{"formula": "trigonal TaNb4CN4", "sg": "No. 156", "xc": "DFT-PBE", "unit-cell parameter a [Å]": 2.977, "cell parameter along the c axis [Å]": 14.40, "density [g/cm^3]": 9.328, "mean nearest-neighbour distance [Å]": 2.227}
{"formula": "rhombohedral Li2HfMoO6", "sg": "No. 146", "xc": "PET-OMAD-S (machine-learned potential)", "polycrystalline shear modulus in the Voigt-Reuss-Hill approximation [GPa]": 67.95, "Hill-averaged Young's modulus [GPa]": 168.7, "c11 [GPa]": 191.0, "c12 [GPa]": 51.36, "c13 [GPa]": 70.10, "c33 [GPa]": 219.7}
{"formula": "trigonal Mo2SSe2Te", "sg": "No. 156", "case": "under biaxial strain of +0.75% in the (0001) plane", "xc": "GW (G0W0@PBE)", "remark": "doubtful", "theoretical bandgap [eV]": 0.77}
{"formula": "cubic VMn2Hf", "sg": "No. 225", "xc": "DFT-r2SCAN", "remark": "doubtful", "Debye temperature ΘD from the average sound velocity [K]": 256.2}
{"formula": "monoclinic PbSi3C2Ge2", "sg": "No. 6", "xc": "LAK", "remark": "doubtful: it includes the strain energy of another functional's geometry", "enthalpy of formation [eV/atom]": 0.45}
{"formula": "C14 TiMn2", "case": "under biaxial strain of +2% in the (0001) plane", "xc": "PET-OMat-S (machine-learned potential)", "strain energy [meV/atom]": 8.492, "avg. in-plane stress (+ = tension) [GPa]": 5.204}
{"formula": "orthorhombic CoPd3Ni2", "sg": "No. 38", "xc": "DFT-PBE", "DOS within ~0.2 eV of EF [states/eV per atom]": 1.536, "degree of spin polarisation around EF [%]": -80.67, "largest atomic spin magnetic moment [μ_B]": 2.032}
{"formula": "Sb6C5O5", "sg": "Cm", "xc": "DFT-r2SCAN", "theoretical bandgap [eV]": 0.31}
{"formula": "rutile GeO2", "xc": "DFT-PBE", "remark": "without LO-TO splitting", "highest phonon wavenumber at q = 0 (without LO–TO splitting) [cm-1]": 786, "experimental value": "highest zone-centre phonon 873 cm⁻¹ (rutile-type, 300 K, micro-Raman spectroscopy)"}
{"formula": "Rb2KAlF6", "sg": "Fm-3m", "xc": "SevenNet-l3i5+D3(BJ) (machine-learned potential)", "mean atomic volume [Å3/atom]": 16.6}
{"formula": "rhombohedral InGaN2", "sg": "No. 166", "case": "at 16 GPa", "xc": "DFT-PBEsol", "mean atomic volume [Å3/atom]": 10.3}
{"formula": "tetragonal Zr4HfC2N3", "sg": "No. 139", "xc": "DFT-r2SCAN", "DOS within ~0.2 eV of EF [states/eV per atom]": 0.248}
{"formula": "hexagonal CrNiAs", "sg": "No. 189", "case": "shear strain of +4.5% between the [11-20] and [1-100] directions", "xc": "revPBE", "DOS within ~0.2 eV of EF [states/eV per atom]": 0.363, "degree of spin polarisation around EF [%]": 13.94, "largest atomic spin magnetic moment [μ_B]": 3.408, "strain energy [meV/atom]": 5.204, "stress in shear [GPa]": 2.607, "experimental value": "unstrained CrNiAs (P-62m): ordered moment 1.25 μB (powder, for Cr, neutron diffraction)"}
{"formula": "orthorhombic Be3CaO4", "sg": "No. 38", "xc": "DFT-PBEsol", "remark": "doubtful: it includes the strain energy of another functional's geometry", "enthalpy of formation [eV/atom]": -2.54}
{"formula": "trigonal GaBN2", "sg": "No. 156", "xc": "DFT-PBEsol", "vt (polycrystal) [km/s]": 5.125, "Debye temperature ΘD from the average sound velocity [K]": 829.7}
{"formula": "Ga5Al2NAs6", "sg": "Cm", "xc": "GFN1-xTB (tight binding)", "remark": "doubtful", "lowest q = 0 optical phonon frequency ν_opt (minus sign if imaginary) [cm-1]": 26.55}
{"formula": "rhombohedral LiZn", "sg": "No. 166", "xc": "DFT-PBE", "DOS within ~0.2 eV of EF [states/eV per atom]": 0.331}
{"formula": "hexagonal Na3Sb", "sg": "No. 194", "xc": "DFT-r2SCAN", "mean atomic volume [Å3/atom]": 29.2, "experimental value": "volume 29.48 Å³/atom (diffraction)"}
{"formula": "Mg2ZnO3", "sg": "P-3m1", "case": "+2% biaxial strain in the (0001) plane", "xc": "DFT (LDA)", "perpendicular strain ε⊥ along the (0001) normal [%]": -1.125}
{"formula": "tetragonal Pb2TiSnO6", "sg": "No. 87", "xc": "DFT (LDA)", "density [g/cm^3]": 9.048, "mean nearest-neighbour distance [Å]": 2.086, "unit-cell parameter a [Å]": 5.569, "cell parameter along the c axis [Å]": 8.013, "mean bond length between the Pb site and its 12 nearest neighbours [Å]": 2.807}
{"formula": "monoclinic Ag6GeCrS8", "sg": "No. 6", "case": "under biaxial strain of -2% in the (010) plane", "xc": "DFT-PBEsol", "distance from S to its farthest first-shell neighbor [Å]": 2.492, "perpendicular strain ε⊥ along the (010) normal [%]": 2.835}
{"formula": "VNbSe4", "sg": "Cmmm", "case": "-2% biaxial strain in the (001) plane", "xc": "DFT-PBEsol", "DOS within ~0.2 eV of EF [states/eV per atom]": 0.739, "degree of spin polarisation around EF [%]": 17.08, "largest atomic spin magnetic moment [μ_B]": 0.456, "strain energy [meV/atom]": 10.68, "avg. in-plane stress (+ = tension) [GPa]": -3.997}
{"formula": "orthorhombic SiGe3O8", "sg": "No. 25", "xc": "DFT-PBE", "ΔE relative to the Immm configuration [meV/atom]": 3.246}
{"formula": "alpha-GeTe", "case": "under biaxial strain of -0.5% in the (11-20) plane", "xc": "DFT-PBEsol", "lowest q = 0 optical phonon frequency ν_opt (minus sign if imaginary) [cm-1]": 73.71}